compound; symmetry; system; functional; remark; result; experiment
rhombohedral CdPbSSe; R3m; -; DFT-PBEsol; -; electron effective mass 0.21 m_e; -
monoclinic ordered Cd0.6Hg0.4Te; Cm; substitutional Cl on the Te site (ClTe) (site 4 of 5), 1/15 substitution; DFT-PBE; -; "lattice constant a 8.169 Å; lattice constant b 4.714 Å; lattice constant c 19.40 Å; mean distance from the doped site to its 4 nearest neighbours 3.116 Å; change in volume per atom 1.195 %"; -
monoclinic Mg6O5S; P2/m; neutral O vacancy (VO) (site 2 of 3), 24-atom cell, μi = μi(pure element); rVV10; doubtful: it includes the strain energy of another functional's geometry; formation energy 7.0 eV; -
tetragonal tungsten hemiboride (W2B); I4/mcm; neutral N in an interstitial position (N_i), biaxially strained by -2% in the (001) plane, cell of 24 atoms; DFT-PBE; -; largest shift of a host atom 0.264 Å; -
trigonal HfSe2Te2Zr; P-3m1; -; rev-vdW-DF2; doubtful; density of states within about 0.4 eV of the Fermi level 0.266 states/eV per atom; -
tetragonal GaN3Sc2; I4/mmm; (001) surface, 19.7 Å thick film; DFT (r2SCAN); -; ionization potential 3.6 eV; -
rhombohedral GaO4YZn; R3m; substitutional In on the Zn site (InZn), 1/4 substitution; DFT-PBEsol; -; substitution energy 1.0 eV; -
rhombohedral NaS2Yb; R-3m; (11-20) surface, 3.9 Å thick film; DFT-PBE; 4f levels left out; electron affinity 2.7 eV; -
Co2Al3; C2/m; -; DFT-PBEsol; -; shortest distance between two atoms 2.372 Å; -
wurtzite AlAs; P63mc; (11-20) surface, 10.1 Å film; DFT (r2SCAN); -; ionization potential 5.7 eV; AlAs (F-43m): ionisation energy = 6 eV
orthorhombic AuCoGe2; Pmn21; -; MACE-MPA-0 (machine-learned potential); -; volume 16 Å³/atom; -
YAuPb; F-43m; (110) surface, 7.1 Å film; DFT-PBE; -; work function 3.7 eV; -
YNiAl; P-62m; -; DFT-PBEsol; -; volume 18 Å³/atom; -
orthorhombic Cr2GaNb; Ama2; -; PET-OMat-S (machine-learned potential); -; volume 14 Å³/atom; -
rhombohedral Pb4S2SeTe; R3m; (11-20) surface, 6.6 Å thick film; DFT-PBE; -; ionization potential 4.6 eV; -
tetragonal titanium(III) nitride (TiN); I4/mmm; -; DFT-PBE; -; volume 10 Å³/atom; TiN (Fm-3m): volume = 9.51 Å³/atom (diffraction)